First-principles data

## Zr2FeIn3 (space group P63/mmc)
GGA-PBEsol results
remark: not the ground state
formation energy per atom: -0.11 eV per atom

## LaAg₇O₁₂ (space group Im3̄)
r2SCAN meta-GGA results
calculated energy gap: 0.00 eV

## C₂CuN₂Se₂ (space group C2/m), pressure: 0.5 GPa
r2SCAN+D3(BJ) results
remark: doubtful
magnetization M: 0.09 Bohr magnetons per atom

## W6PtRh (space group P4/mmm), +1% uniaxial strain along [001]
PET-OMat-S (machine-learned potential) results
E_strained − E_unstrained: 0.499 meV/atom
uniaxial tensile stress (negative in compression): 1.076 GPa

## CoPt₂Cu₃ (space group Pmmm), biaxially strained by +1.5% in the (001) plane
DFT-LDA results
atomic volume: 12.4 Å3/atom

## CsCr₅Se₈ (space group C2/m)
HSE06 hybrid DFT results
magnetization M: 1.07 Bohr magnetons per atom

## Hg₃Cu₇ (space group C2/m)
PET-MAD-S 1.6 (machine-learned potential) results
B0: 113 GPa

## AgInTeSe (space group C2)
HSE06 hybrid DFT results
length of lattice vector a: 8.989 Å
unit cell dimension b: 12.33 Å
c-axis lattice parameter: 6.301 Å
mass per unit volume: 5.722 g/cm³
mean distance to the closest neighbouring atom: 2.687 Å

## ordered Mg₀.₂₅Cd₀.₂₅Zn₀.₅Se₀.₅S₀.₅ (space group Cm)
optB86b-vdW results
calculated energy gap: 1.40 eV

## KAgCl₃ (space group R3̄c), biaxially strained by +0.8% in the (0001) plane
GGA-PBEsol results
atomic volume: 24.9 Å3/atom

## CsCl-type PdIn
PET-OMat-S (machine-learned potential) results
atomic volume: 18.1 Å3/atom

## C6H4Br2S (space group P21/c)
r2SCAN+D3(BJ) results
atomic volume: 14.2 Å3/atom
observed: volume = 14.62 Å³/atom (173 K, diffraction)

## MnAl₂PbO₆ (space group R3)
vdW-DF-cx results
remark: not the ground state
magnetization M: 0.30 Bohr magnetons per atom

## ordered Cd₀.₅Hg₀.₂₅Zn₀.₂₅Se (space group Pm)
MACE-MPA-0 (machine-learned potential) results
remark: without LO-TO splitting
highest Γ-point phonon frequency: 185 cm^-1

## KCdGeO₃F (space group P6̄m2)
LAK results
formation energy per atom: -1.70 eV per atom

## CdSc₂SnO₆ (space group R3), uniaxially strained by +1% along [0001], zero transverse strain
HSE06+BSE results
reflectivity R(λ = 589 nm): 14.28 %
refractive index at 589 nm: 2.215

## Au2CuSn (space group Fm-3m)
GGA-PBEsol results
atomic volume: 17.3 Å3/atom

## PdAuIn (space group I4mm), uniaxial strain ∥ [001]: -0.75%
PET-OMAD-S (machine-learned potential) results
atomic volume: 17.2 Å3/atom

## C₂₂H₁₀Cl₄N₂ (space group P1̄), pressure: 1 GPa
rVV10 results
electron band mass: 1.66 m0

## N-Nb₂O₅, biaxially strained by +3% in the (100) plane
mTASK results
calculated minimum direct energy gap: 3.217 eV
observed: unstrained Nb2O5 (orthorhombic, Pbam): band gap = 3.5 eV

## Au₃PSe₄ (space group I4̄2m)
PET-OMAD-S (machine-learned potential) results
formation energy per atom: 0.09 eV per atom

## La2BiTe (space group Cmme)
r2SCAN+SOC results
calculated energy gap: 0.00 eV

## Fe₃Ni (space group P2/m), uniaxial strain ∥ [100]: +2%
r2SCAN meta-GGA results
magnetization M: 2.24 Bohr magnetons per atom

## HfTi3Si2 (space group Fmm2)
r2SCAN-L results
average DOS within approximately ±0.2 eV of the Fermi level: 0.475 states/eV per atom